Calculations on Li₈Nb₂O₉ in P1̄ with r²SCAN yield a computed energy gap of 3.88 eV.
Calculations on BaAu₂O₄ in I4₁/a with r²SCAN yield a computed energy gap of 1.84 eV.
With r²SCAN, we obtain for Nb₄FeSi in P4/mcc a computed energy gap of 0.00 eV.
Calculations on PbTb₂Te₄ in P2/m with HSE (remark: 4f levels left out) yield a computed energy gap of 1.62 eV. As measured, PbTb2Te4 (phase not stated) has a band gap of 0.49 eV.
Calculations on Y₃BCl₃ in I4₁32 with r²SCAN yield a computed energy gap of 0.00 eV.
Calculations on LuPt₂Cu₃ in R3m with r2SCAN+rVV10 yield a computed energy gap of 0.00 eV.
With HSE, we obtain for LiCrSi₂O₆ in C2/c a computed energy gap of 5.32 eV.
Calculations on Cu₂Sc₂O₅ in Pna2₁ with r2SCAN+U yield a computed energy gap of 1.98 eV.
Calculations on Mn2Ge3O8 in C2/m with HSE yield a computed energy gap of 3.34 eV.
With r²SCAN, we obtain for magnesium metasilicate post-perovskite a computed energy gap of 6.04 eV. Experiment gives MgSiO3 (enstatite, Pbca) a band gap of 8.8 eV (300 K, normal-incidence specular reflectance).
Calculations on Mg₄Te₃S in Pmm2 with G0W0 with spin-orbit coupling yield a computed energy gap of 3.43 eV.
With HSE, we obtain for Ca₃Bi₂Ge₃O₁₂ in P2₁/m a computed energy gap of 4.28 eV.
With r2SCAN+rVV10, we obtain for Gd₂Hg in P6₃/mmc a computed energy gap of 0.00 eV.
With r²SCAN, we obtain for Ho6Cu2Al in Immm (remark: 4f levels left out) a computed energy gap of 0.00 eV.
With HSE, we obtain for Hf3SnO8 in P-1 a computed energy gap of 5.03 eV.
With HSEsol, we obtain for ScAsO₃ in R3m a computed energy gap of 5.63 eV.
Calculations on Li₂Mg₇ in Fmmm (without spin polarization) with r²SCAN yield a computed energy gap of 0.00 eV.
With HSE06+D3, we obtain for ZnAl2GeN4 in I-42m a computed energy gap of 4.43 eV.
Calculations on Mg₁₅PbSn₁₆As₁₆P₁₆ in C2 with HSEsol yield a computed energy gap of 0.90 eV.
With HSE06+D3, we obtain for Ga4SnSb2Te in I-42m a computed energy gap of 1.00 eV.
Calculations on HfZr₂N in P6₃/mmc with r2SCAN+rVV10 yield a computed energy gap of 0.00 eV.
Calculations on terbium tantalate (TbTaO₄) in C2/c with r²SCAN (remark: 4f levels left out) yield a computed energy gap of 4.66 eV. Measurements on it find a band gap of 4.0 eV (optical transmittance).
Calculations on CaCr₂F₁₂ in R3̄ with HSE yield a computed energy gap of 2.76 eV.
With HSEsol, we obtain for RaTi₂O₅ in Pnma a computed energy gap of 4.54 eV.
Calculations on orthorhombic BiSbSe₃ in Pnma with HSE yield a computed energy gap of 1.39 eV.
With HSE, we obtain for Mg₂SnSiP₄ in I4̄ a computed energy gap of 2.32 eV.
With HSE, we obtain for Mg₂Zr₅O₁₂ in P1 a computed energy gap of 5.62 eV.
Calculations on ullmannite-type IrSbSe with r2SCAN+rVV10 yield a computed energy gap of 1.49 eV.
With DD-r2SCANH with spin-orbit coupling, we obtain for Sr₂SnSe₃F₂ in Pnma a computed energy gap of 2.99 eV. In the lab, Sr2SnSe3F2 (orthorhombic) shows a band gap of 2.24 eV.
Calculations on Mn₆AlGe in P4/mmm with r²SCAN yield a computed energy gap of 0.00 eV.
With DD-r2SCANH with spin-orbit coupling, we obtain for K₂Y₄Cu₄Se₉ in C2/m a computed energy gap of 1.74 eV.
With HSE, we obtain for KIn₇Nb₈F₄₈ in R3̄ a computed energy gap of 3.81 eV.